Within DFT (PBEsol), tetragonal Cs₂SiCl₅Br (No. 107) is found to have a static εr of 6. hexagonal VZrP (No. 189) was studied in DFT (r2SCAN), where its computed bandgap equals 0.0 eV. Within r2SCAN+rVV10, Ga2O3 (Pbcn) (+2% uniaxial strain along [001], other dimensions held) is found to have a computed lowest direct bandgap of 3.220 eV. Experimentally, unstrained Ga2O3 (β, C2/m) has a smallest direct gap of 4.9 eV (ARPES). hexagonal MnCoGe (P63/mmc) (+2.4% biaxial strain in the (10-10) plane) was studied in DFT (r2SCAN) (remark: without LO-TO splitting), where its maximum zone-center phonon frequency (no LO-TO splitting) equals 279 cm^-1. rhombohedral Rb₄SeTe (No. 166) was studied in DFT (r2SCAN) (remark: without LO-TO splitting), where its maximum zone-center phonon frequency (no LO-TO splitting) equals 104 cm^-1. L12 Ni₃Ge (uniaxial ε_[111] = +1.6%, ε⊥ = 0) was studied in r2SCAN+rVV10, where its electronic DOS in a window of about ±0.2 eV centered on the Fermi energy equals 0.589 states/eV per atom, its avg. Fermi velocity vF equals 1.510 10⁵ m/s, its E_strain equals 3.235 meV/atom and its uniaxial stress σ (positive in tension) equals 5.810 GPa. Within PET-MAD-S 1.6+D3(BJ) (machine-learned potential), GaAlN2 (P3m1) is found to have an atomic volume of 11 Å³ per atom. Within DFT (LDA), tetragonal InPd₂Pt (No. 123) is found to have a second-order elastic constant C13 of 188.1 GPa, a second-order elastic constant C33 of 254.5 GPa, a second-order elastic constant C44 of 94.18 GPa, a Poisson's ratio from the Hill-averaged bulk and shear moduli of 0.366, a polycrystalline longitudinal sound velocity of 4.534 km s⁻¹ and a vt (polycrystal) of 2.082 km s⁻¹. Within SCAN+rVV10, hexagonal PdNbGe (No. 187) (in the HfPdGe lattice) is found to have an electronic DOS in a window of about ±0.2 eV centered on the Fermi energy of 0.691 states/eV per atom and an avg. Fermi velocity vF of 3.050 10⁵ m/s. delafossite CuAlO2 (R-3m) was studied in hybrid DFT (HSE06) (remark: without LO-TO splitting), where its maximum zone-center phonon frequency (no LO-TO splitting) equals 773 cm^-1. In the lab, CuAlO2 (R-3m) shows a highest zone-centre phonon of 767 cm⁻¹ (delafossite, powder, Raman spectroscopy). rhombohedral IrRu₃Sc₂ (No. 166) was studied in WC, where its electronic DOS in a window of about ±0.2 eV centered on the Fermi energy equals 0.878 states/eV per atom. Within DFT (PBEsol), cubic Al₄TaHf (No. 216) (in the HfZrAl₄ lattice) is found to have a dimensionless electron–phonon coupling λel-ph of 0.384 and a conduction-electron mean free path at 300 K of 6.393 nm. Mg2CdZnO4 (Pmmm) was studied in QSGW, where its computed lowest direct bandgap equals 3.960 eV. Within hybrid DFT (HSE06), chalcopyrite-type zinc silicon phosphide is found to have a computed bandgap of 2.0 eV. When it is measured, the band gap is 2.1 eV (chalcopyrite, earlier experiments on single crystals). MgLaAg2Ga2 (P-3m1) was studied in hybrid DFT (HSE06), where its lowest q = 0 optical phonon frequency ν_opt (minus sign if imaginary) equals 61.42 cm^-1. Within hybrid DFT (HSE06), Sn2SeS3 (R-3m) (+2.4% biaxial strain in the (0001) plane, other dimensions held) is found to have a computed bandgap of 1.6 eV. monoclinic MgK₂GeSe₃S (No. 8) was studied in r2SCAN+rVV10, where its atomic volume equals 26 Å³ per atom. orthorhombic Nb₂TaHfC₄ (No. 65) was studied in MS0, where its electronic DOS in a window of about ±0.2 eV centered on the Fermi energy equals 0.319 states/eV per atom. Within r2SCAN+D4, trigonal In₂PAs (No. 156) (in the In₂PSb lattice) is found to have a computed bandgap of 0.0 eV. monoclinic InTlNa₂Br₄ (No. 10) was studied in DFT (r2SCAN), where its static εr equals 14. Zr3MnO (Pm-3m) was studied in revTPSS, where its magnetization M equals 0.6 Bohr magnetons per atom. Within PET-MAD-S 1.6 (machine-learned potential), BaMgAl2Si (Imm2) is found to have a lowest q = 0 optical phonon frequency ν_opt (minus sign if imaginary) of 121.7 cm^-1. HfTiNS (P-3m1) was studied in MACE-MPA-0 (machine-learned potential), where its formation enthalpy equals -1.6 eV atom⁻¹. Within BEEF-vdW, hexagonal In₃RhIrTi₃ (No. 174) is found to have an atomic volume of 18 Å³ per atom. Within rev-vdW-DF2, LaRu (Pm-3m) (on the lattice of YRu) is found to have an electronic DOS in a window of about ±0.2 eV centered on the Fermi energy of 0.742 states/eV per atom and an avg. Fermi velocity vF of 5.533 10⁵ m/s. Within HISS+SOC, tetragonal SrBa₂NP (No. 123) is found to have a CBM effective mass of 0.24 m_e. tetragonal AlZn₃Ca (No. 107) was studied in PET-OMat-S (machine-learned potential) (remark: without LO-TO splitting), where its maximum zone-center phonon frequency (no LO-TO splitting) equals 284 cm^-1. Within DFT (r2SCAN), monoclinic Ag₂Ba₄AsP (No. 10) (remark: doubtful) is found to have a CBM effective mass of 0.34 m_e. Within DFT (r2SCAN), orthorhombic AgPdY₂ (No. 38) is found to have a formation enthalpy of -0.6 eV atom⁻¹. Within hybrid DFT (HSE06), orthorhombic AlWNb (No. 74) is found to have a computed bandgap of 0.0 eV. Within HISS, orthorhombic RhMoV₆ (No. 65) is found to have a computed bandgap of 0.0 eV. trigonal Ge₃Sn₃S₂Se₄ (No. 164) was studied in MS-B86bl (remark: doubtful: it includes the strain energy of another functional's geometry), where its formation enthalpy equals -0.2 eV atom⁻¹.